| Compound | Symmetry | System | expt. | Method | Result |
|---|---|---|---|---|---|
| Sr2BiVO6 | Cmc21, orthorhombic | - | - | r2SCAN | second-order elastic constant C11 118 GPa; second-order elastic constant C12 24.7 GPa; second-order elastic constant C13 50.7 GPa; second-order elastic constant C22 68.4 GPa; second-order elastic constant C23 40.3 GPa; second-order elastic constant C33 152 GPa |
| Sr2PdAuN | P4/mmm, tetragonal | - | - | r2SCAN | spectral position of the reflectivity minimum 510 nm; minimum reflectance of the dip 34 % |
| BiMnSbO6 | P42nm, tetragonal | 121Sb Mössbauer spectrum | - | r2SCAN | isomer shift (IS) at the Sb site relative to InSb 7.23 mm/s; Sb quadrupole coupling constant -2.60 mm/s; V_zz at the Sb nucleus 5.93 ×10²¹ V/m²; EFG asymmetry parameter η at the Sb site 0.02 |
| Cu2ZrTeSeS | C2/m, monoclinic | - | - | r2SCAN | V_zz at the Zr nucleus 3.95 ×10²¹ V/m²; EFG asymmetry parameter η at the Zr site 0.51; Zr NQCC (absolute value) 16.8 MHz; highest nuclear quadrupole resonance frequency of zirconium 4.82 MHz; V_zz at the Te nucleus -16.0 ×10²¹ V/m²; EFG asymmetry parameter η at the Te site 0.65 |
| Ag5Co2F12 | C2/m, monoclinic | - | - | r2SCAN+U | shear modulus G 12.2 GPa; Young's modulus E 34.0 GPa; Poisson's ratio 0.40; crystallographic density D_x 5.44 g cm⁻³; hydrostatic bulk modulus 50.1 GPa; universal elastic anisotropy (A_U) 2.5 |
| Nb3O7F | Cmmm, orthorhombic | - | band gap 3.39 eV (powder, UV-Vis diffuse reflectance) | HSE06 | theoretical smallest direct band-gap energy E_g,dir 3.70 eV; theoretical band gap including spin-orbit coupling 2.97 eV |
| 6H-perovskite LiBa3Ir2O9 | - | - | - | r2SCAN | splitting between the top valence band and the next same-spin band 0.00 eV |
| ScIrGa4Al | P4/mmm, tetragonal | - | - | r2SCAN | ε_2^inter(3 eV) 13; ε_2^inter(5 eV) 9.7 |
| Ag2Au3Zn4 | C2/m, monoclinic | - | - | r2SCAN | atomic volume 15.8 Å3/atom |
| Au7In2SnSb2 | C2/m, monoclinic | - | - | r2SCAN | DOS(E_F) (with SOC) 0.32 per eV per atom |
| Sr3Pt2Bi3 | Cmcm, orthorhombic | - | - | r2SCAN+rVV10 | atomic volume 28.2 Å3/atom |
| PdPt2Sn4 | C2/m | - | - | r2SCAN | width of the hyperbolic region 0.00 eV; average imaginary part of the interband relative permittivity (800–2500 nm) 42 |
| Ac2HgO2 | I4/mmm, tetragonal | - | - | r2SCAN+rVV10 | theoretical bandgap energy 0.00 eV |
| Ca3Ni3Al | Cmcm | - | - | r2SCAN | volume-normalised absorption cross-section of a small spherical particle in water over 400–700 nm 22 μm²/μm³; volume-normalised absorption cross-section of a small spherical particle in water over 700–1350 nm 6.9 μm²/μm³ |
| SrMgAl2Sn | Imm2, orthorhombic | - | - | r2SCAN | V_zz at the Sr nucleus 2.32 ×10²¹ V/m²; EFG asymmetry parameter η at the Sr site 0.12; Sr NQCC (absolute value) 17.1 MHz; highest nuclear quadrupole resonance frequency of strontium 2.85 MHz; V_zz at the Mg nucleus -0.85 ×10²¹ V/m²; EFG asymmetry parameter η at the Mg site 0.61 |
| Pd2Cu6Ge | C2/m, monoclinic | - | - | r2SCAN | bare intraband plasma frequency ħω_p 5.57 eV; minimum unscreened plasma energy over polarizations 4.97 eV; −ε′/ε″ (633 nm) 0.60; fraction of incident sunlight absorbed by an opaque specimen 32 %; fraction of daylight transmitted by a 10-nm-thick film 27 %; width of the hyperbolic region 0.00 eV |